We ran HSE06 on triclinic Al1 Se1 Te1 in P1 (same cell size and shape as ScTeSe) and found that its computed smallest valence-to-conduction band gap at the same k-point is 1.546 eV. We ran PET-OMAD-S (machine-learned potential) on trigonal Al1 As4 Ga1 In2 in P3m1 (remark: without LO-TO splitting) and found that its ω$_{max}$(Γ) is 343 cm-1. When hexagonal Hf1 N1 Pt1 Zr1 in P$\bar{6}$m2 is calculated with r²SCAN-L, the E$_f$ is -1.29 eV atom⁻¹. We ran HSE06+D3(BJ) on monoclinic S4 Sn1 Ti1 in Cm and found that its atomic volume is 20.1 Å³ per atom. We ran GGA-PBEsol on Pd2CuZn in C2/m and found that its atomic volume is 13.5 Å³ per atom. We ran r²SCAN on cubic Cu7 Sn1 in Fm$\bar{3}$m and found that its atomic volume is 12.8 Å³ per atom. We ran HISS+SOC on CdZrPbO5 in P-1 and found that its computed smallest valence-to-conduction band gap at the same k-point is 3.600 eV. We ran GGA-PBEsol on Ga6P2AsSb3 in P3m1 and found that its lowest q = 0 optical phonon frequency ν$_{opt}$ (minus sign if imaginary) is 32.38 cm-1, its mean phonon thermal conductivity κ$_{ph}$ at a temperature of 300 K is 14.18 W m-1 K-1, its κ$_L$ perpendicular to c at 300 K is 16.74 W m-1 K-1 and its κ$_l$,avg (300 K, no isotope scattering) is 14.40 W m-1 K-1. When hexagonal Mo1 N2 in P6$_3$/mmc (-1.2% axial strain in the [11$\bar{2}$0] direction) is calculated with MN12-L, the computed E$_g$ is 1.23 eV. We ran HSE06 on tetragonal Ge2 Hf1 Ta2 Zr1 in I4mm and found that its computed E$_g$ is 0.00 eV. When monoclinic Al2 As2 B1 Sb1 in Pm is calculated with GGA-PBEsol, the longitudinal wave speed c$_L$ in a polycrystal is 5.710 km s⁻¹, the polycrystalline shear wave velocity is 3.312 km s⁻¹ and the Θ$_D$ (elastic) is 395.3 K. We ran r²SCAN on tetragonal Au1 Pt1 Zn1 in I4mm and found that its lattice parameter a is 2.883 Å, its cell parameter along the c axis is 11.07 Å, its volumetric mass density is 16.51 g cm⁻³ and its nearest-neighbor distance averaged over all atoms is 2.652 Å. When orthorhombic Al3 Co2 Fe4 Si3 in Imm2 is calculated with HSE06, the E$_f$ is -0.19 eV atom⁻¹. We ran r²SCAN+D3(BJ) on monoclinic P2 S3 Se1 Zr4 in Pm and found that its computed E$_g$ is 0.00 eV. We ran OFR2 on orthorhombic Al2 Mg1 O4 in Cmcm (+2.25% axial strain along [100] at fixed cross-section) and found that its E$_{strained}$ − E$_{unstrained}$ is 6.031 meV/atom and its stress along the uniaxial loading direction (positive for tension) is 10.28 GPa. When monoclinic Cd1 Pb1 Sn2 Te4 in P2/m (-0.8% axial strain in the [001] direction) is calculated with r²SCAN, the lowest q = 0 optical phonon frequency ν$_{opt}$ (minus sign if imaginary) is 13.09 cm-1. When Cs4RbAgO2Te in P4/mmm is calculated with r²SCAN, the static dielectric constant κ is 9.4. We ran HSE06 on Mo3Si4 in I4/mmm and found that its E$_f$ is -0.47 eV atom⁻¹. When orthorhombic Ga1 Ni2 Y2 in Immm ((001) in-plane biaxial strain of +1.5%, no out-of-plane cell relaxation) is calculated with HSE06, the computed E$_g$ is 0.00 eV. We ran r²SCAN on monoclinic Bi2 Hg1 In1 P2 in Pm and found that its volumetric mass density is 8.542 g cm⁻³, its nearest-neighbor distance averaged over all atoms is 2.795 Å, its lattice parameter a is 5.580 Å, its b is 3.990 Å, its cell parameter along the c axis is 6.944 Å and its conventional-cell β is 90.46 deg. When cubic Ni1 Sb2 in Fm$\bar{3}$m is calculated with SevenNet-l3i5 (machine-learned potential), the atomic volume is 22.1 Å³ per atom. Experimentally, Ni1 Sb2 (Pnnm) has a volume of 19.00 Å³/atom (diffraction). We ran mBEEF on Zr2Sn in I4/mmm (on the lattice of Ta2Sn) and found that its computed E$_g$ is 0.00 eV. We ran HSEsol on La2AuZnSi2 in P-6m2 and found that its average DOS within approximately ±0.2 eV of the Fermi level is 0.667 states/eV per atom. We ran HSE06 on rhombohedral C2 Si1 Sn5 in R3m and found that its atomic volume is 22.0 Å³ per atom.